Simulation summary

With evGW@r2SCAN, we obtain for In3GaTe2Se2 (space group #8) a calculated band gap of 1.26 eV.
Calculations on AgCd2InS4 (space group #121) (at 1.5 GPa) with r²SCAN yield a lowest optical phonon at the zone centre (negative if imaginary) of 38.27 cm⁻¹.
Calculations on CsNbO3 (cesium metaniobate) (space group #99) with GGA-PBEsol yield a static permittivity of 30.9.
With GGA-PBEsol, we obtain for CaSnSe2 (space group #166) an energy of formation of -1.19 eV/atom.
Calculations on LaScGa2 (space group #123) (+1% uniaxial strain along [001], other dimensions held) with HSE yield a lowest optical phonon at the zone centre (negative if imaginary) of 83.89 cm⁻¹.
With revM11, we obtain for ZnBiI (space group Cmcm) (remark: doubtful) a calculated smallest direct gap of 4.998 eV.
Calculations on Sn4PN7 (space group R3) with PET-OMAD-S (machine-learned potential) yield a shear modulus (Hill average) of 101.2 GPa, a Young's modulus (Hill average) of 240.5 GPa, a highest zone-centre vibration of the computed cell of 830.3 cm⁻¹, an energy of mixing from SnN2 and SnP2 in the Pa-3 structure of 116.1 meV/atom, a Poisson's ratio (Hill average) of 0.189 and a longitudinal speed of sound in a polycrystal of 6.209 km/s.
Calculations on BaZrSiO5 (space group #15) with HSE yield a calculated band gap of 5.68 eV.
With GGA-PBEsol, we obtain for ilmenite-type zinc tin trioxide (+3% biaxial strain in the (0001) plane, other dimensions held) a lowest optical phonon at the zone centre (negative if imaginary) of 86.76 cm⁻¹.
With HSE, we obtain for Mg2ZnO3 (space group #9) (+2.4% biaxial strain in the (001) plane, other dimensions held) a calculated smallest direct gap of 3.879 eV.
With MS-B86bl, we obtain for NaLiSeO4 (space group I-4) a calculated smallest direct gap of 4.659 eV.
Calculations on RbAcTe2 (space group #194) with DD-r2SCANH yield a calculated band gap of 3.29 eV.
With PET-OMat-S (machine-learned potential), we obtain for Mn3FeRu2Ni3Ga3 (space group #44) a volume of 12.6 Å³/atom.
Calculations on InHHfF6 (space group P1) with GGA-PBEsol yield a density of 4.115 g/cm³, a mean distance to the nearest neighbour of 1.739 Å, a lattice constant a of 5.243 Å, a lattice constant b of 5.710 Å, a lattice constant c of 6.006 Å and a mean distance from the In site to its 7 nearest neighbours of 2.926 Å.
Experimentally, HgCrF6 (R-3) has a volume of 13.54 Å³/atom (diffraction). With GGA-PBEsol, we obtain for HgCrF6 (space group #148) a volume of 13.7 Å³/atom.
With r²SCAN, we obtain for Pd4Zn2AgSn (space group P4/mmm) a density of states within about 0.2 eV of the Fermi level of 0.389 states/eV per atom.
Calculations on half-Heusler TiPtGe (space group #216) (-1.6% biaxial strain in the (001) plane) with PET-OMat-S (machine-learned potential) yield an energy relative to the unstrained cell of 4.862 meV/atom and a mean in-plane stress, positive in tension of -2.736 GPa.
With r²SCAN, we obtain for Li2LaLuTe4 (space group #10) a static permittivity of 24.4.
Calculations on CaZnSe2 (space group #166) with WC (remark: doubtful) yield a mean electron mass of 0.32 m_e.
With GGA-PBEsol, we obtain for KTlLi3I5 (space group Cm) a bulk modulus of 15 GPa.
With SCAN, we obtain for Ta3V2CN4 (space group #187) a density of states within about 0.2 eV of the Fermi level of 0.391 states/eV per atom.
With GGA-PBEsol, we obtain for Sc3AlO (space group #221) a volume of 16.3 Å³/atom.
Calculations on Cu2GeSTe2 (space group Imm2) (+3% uniaxial strain along [001]) with GGA-PBEsol yield a density of states within about 0.2 eV of the Fermi level of 0.264 states/eV per atom, an energy relative to the unstrained cell of 2.130 meV/atom and a uniaxial stress, positive in tension of 1.032 GPa.
With HSE, we obtain for Nb2MoPd (space group #123) (remark: without LO-TO splitting) a top optical phonon of 256 cm-1.
Calculations on Cr8N (space group #225) with MACE-MPA-0 (machine-learned potential) (remark: without LO-TO splitting) yield a top optical phonon of 615 cm-1.
Calculations on ScNbO4 (scandium orthoniobate) (space group #30) with r²SCAN (remark: doubtful) yield a mean electron mass of 2.66 m_e.
In experiments on unstrained Bi2Se3 (R-3m), the electronic permittivity is 29 (in the basal plane, 298 K, from oscillator fit, free-carrier term separated, infrared reflectance). With r2SCAN+D4, we obtain for Bi2Se3 (dibismuth triselenide) (space group #167) (on the lattice of Bi2S3) (remark: doubtful) a mean electronic relative permittivity of 16.04 and a long-wavelength refractive index (mean over directions) of 4.004.
Calculations on Pt2Mo-type MoNi2 (space group #71) with PET-OMAD-S (machine-learned potential) yield a shear modulus (Hill average) of 109.3 GPa, a Young's modulus (Hill average) of 284.8 GPa, a Poisson's ratio (Hill average) of 0.303, a longitudinal speed of sound in a polycrystal of 6.242 km/s, a transverse speed of sound in a polycrystal of 3.318 km/s and an elastic Debye temperature of 483.6 K.
Calculations on LaGe2NbO8 (space group #82) with DFT-LDA yield a calculated band gap of 2.54 eV.
Calculations on BaRa2PbF8 (space group #123) with r²SCAN yield an energy of formation of -3.71 eV/atom.
Calculations on AlNbO4 (aluminum orthoniobate) (space group #119) with LAK (remark: doubtful) yield a hole mass (harmonic mean over directions) of 3.610 m_e.
Calculations on Mn4RhAu3 (space group #139) with GGA-PBEsol (remark: not the ground state) yield an energy of formation of 0.08 eV/atom.